DFT results

At the HSE06@PBE level, the (010) facet of AlGa2As3 (space group #8) (6.0 Å thick film) shows a computed smallest direct gap of 1.114 eV. At the PBE0@PBE level, the (001) facet of Hg2P3Cl (space group #15) (11.2 Å thick film) shows a computed smallest direct gap of 1.188 eV. According to HSE06@PBE, an ultrathin sheet of ordered Sb2Se1.5Te1.5 (space group #8) (N = 2 layers) has a computed smallest direct gap of 0.647 eV. According to revPBE, the (110) facet of chalcopyrite silver gallium sulfide (space group #122) (4.0 Å thick film) has a computed smallest direct gap of 2.788 eV. Experiment gives bulk AgGaS2 (I-42d) a band gap of 2.76 eV (298 K). According to PBE0, the (110) facet of CsLiCrO4 (cesium lithium chromate) (space group #216) (14.5 Å thick film) (remark: doubtful) has a computed smallest direct gap of 4.362 eV. According to DFT (PBE), the (100) facet of MgSr2B2O6 (space group #12) (8.0 Å thick film) has a computed smallest direct gap of 3.171 eV. In the lab, bulk MgSr2B2O6 (C2/m) shows an optical gap of 7.21 eV (single crystal, UV cut-off edge in transmission). At the WC level, the (11-20) facet of AgCoY2Sb2 (space group #160) (9.1 Å thick film) shows a computed smallest direct gap of 0.251 eV. According to PBE0@PBE, the (11-20) surface of CuPt-ordered InGaP2 (space group R3m) (6.1 Å film) has a computed smallest direct gap of 2.097 eV. Measurements on bulk Ga0.5In0.5P (CuPt-ordered, R3m) find a band gap of 1.85 eV (298 K, ordered alloy, smallest gap observed).